DFT results

Lu3AlTe6 in R-3
functional: HSEsol
computed VBM–CBM gap: 0.99 eV

Mo3S4Se2 in Cm, (001) plane strained biaxially by +1.5%
functional: HSE06+D3
computed VBM–CBM gap: 1.52 eV

Ta2MoSi2 in P4/mbm
functional: HSE
computed VBM–CBM gap: 0.00 eV

BaCuPTe4 in I-4
functional: r²SCAN0
computed VBM–CBM gap: 1.65 eV

Al2Sc3Ga2N7 in I4mm
functional: MS0
computed VBM–CBM gap: 0.90 eV

Ta4Co7Ag in R-3m
functional: HSEsol
computed VBM–CBM gap: 0.00 eV

IrOBr in Pmmn
functional: r²SCAN+rVV10
computed VBM–CBM gap: 0.37 eV

Cu5AgSe in P4/mmm
functional: GGA-PBEsol
computed VBM–CBM gap: 0.00 eV

C3H3BrO2 in Cmc21, at 1 GPa
functional: HSE06+D3
computed VBM–CBM gap: 4.08 eV

GaNbO4 (gallium niobate) in C2/m, (001) plane strained biaxially by +3%
functional: GGA-PBEsol
computed VBM–CBM gap: 3.52 eV

KBaP in F-43m, under biaxial strain of +2.4% in the (110) plane, other dimensions fixed
functional: HSE
computed VBM–CBM gap: 1.66 eV

FeTlO3 in R-3
functional: r²SCAN
computed VBM–CBM gap: 0.00 eV

CrCu3 in Pmmn, in the CrRh3 lattice
functional: PBEsol+DMFT
computed VBM–CBM gap: 0.00 eV

chloranil (C6Cl4O2), (001) plane strained biaxially by -0.75%
functional: DSH
computed VBM–CBM gap: 4.32 eV

Hg5ZnS4Te2 in P3m1
functional: DFT-LDA
computed VBM–CBM gap: 0.00 eV

NiCo5Ge3 in P63/mcm, P = 6 GPa
functional: PBEsol+DMFT
computed VBM–CBM gap: 0.00 eV

Fe5CoNi in Cm, (100) plane strained biaxially by -3%
functional: GAM
computed VBM–CBM gap: 0.00 eV

NiBiNO in P4/nmm, P = 3 GPa
functional: DFT-LDA
computed VBM–CBM gap: 0.00 eV

WTiSi2C4 in P3m1, ordered P3m1 structure with 30% unlike-atom pairs
functional: MS-B86bl
computed VBM–CBM gap: 0.00 eV

orthorhombic antiperovskite Sr3SiO
functional: TASK
computed VBM–CBM gap: 1.17 eV
lab value: optical gap = 0.84 eV (from a Tauc plot for a direct gap, at room temperature, by diffuse reflectance, on a pressed powder)

ordered RbSbTe0.5Se1.5 in P1
functional: GGA-PBEsol
computed VBM–CBM gap: 1.16 eV

InSiTe3, sheet, +1.5% biaxial strain in its plane
functional: GW (G₀W₀@r²SCAN)
computed VBM–CBM gap: 1.94 eV

orthorhombic distrontium germanide in Pnma, in the Sr2Si lattice
functional: WC
computed VBM–CBM gap: 0.37 eV

PtNi in R-3m, ferromagnetically ordered
functional: LDA (VWN)
computed VBM–CBM gap: 0.00 eV
lab value: Pt0.5Ni0.5 (alloy, disordered fcc, Fm-3m): band gap = 0 eV (a metal, no gap)